DFT results

Task: estimate the r2SCAN+rVV10 result for Ba2VO3H (Immm).
Answer: magnetic moment 0.00 μ_B/atom

Q: What does AM05 give for Cs₂CrClBr₅ (I4mm) (ferromagnetic (110) sheets with alternating magnetization)?
A: The magnetic moment is 0.00 μ_B/atom.

Task: estimate the DFT-LDA result for RhPd₃ (Pmmn).
Answer: magnetic moment 0.23 μ_B/atom

Q: What does rev-vdW-DF2 give for CrGaSe3 (P21/m) (spins ferromagnetic)?
A: The magnetic moment is 0.60 μ_B/atom.

Q: What does BLYP give for TaCo2Al (Fm-3m) (remark: doubtful: the smearing may have much effect on the result)?
A: The magnetic moment is 0.50 μ_B/atom.
In the lab, TaCo2Al (Fm-3m) shows a saturation moment per atom of 0.375 μB.

Task: estimate the rVV10 result for C₂₀H₁₂N₄NiS₈ (P1̄).
Answer: magnetic moment 0.02 μ_B/atom

Task: estimate the r2SCAN50 result for MgBeMn₂Te₄ (Cm).
Answer: magnetic moment 0.00 μ_B/atom

Q: What does HSE06 hybrid DFT give for Mn₂FePtNi₈ (Cm) (under biaxial strain of -1.6% in the (100) plane)?
A: The magnetic moment is 1.42 μ_B/atom.

Q: What does r2SCAN meta-GGA give for NiCo₄Ge₂ (R3̄m) (under biaxial strain of +1.5% in the (0001) plane) (remark: doubtful)?
A: The magnetic moment is 0.28 μ_B/atom.

Task: estimate the r2SCAN meta-GGA result for MnCo2Ni8 (C2/m).
Answer: magnetic moment 1.16 μ_B/atom

Q: What does r2SCAN meta-GGA give for Sc2MnCuSi4 (Amm2)?
A: The magnetic moment is 0.29 μ_B/atom.

Q: What does HSE06 hybrid DFT give for Ru2Ni3Ag3 (Pmm2)?
A: The magnetic moment is 0.87 μ_B/atom.

Q: What does r2SCAN+rVV10 give for VPt (Pm-3m) (on the lattice of TiPt)?
A: The magnetic moment is 1.40 μ_B/atom.

Task: estimate the BEEF-vdW result for CsErCdTe₃ (Cmcm) (+1.5% [001] uniaxial strain).
Answer: magnetic moment 0.46 μ_B/atom

Task: estimate the BLYP result for IrNi₄ (Immm).
Answer: magnetic moment 0.40 μ_B/atom

Q: What does PBEsol+SOC give for MgCoIrSn (F4̄3m)?
A: The magnetic moment is 0.08 μ_B/atom.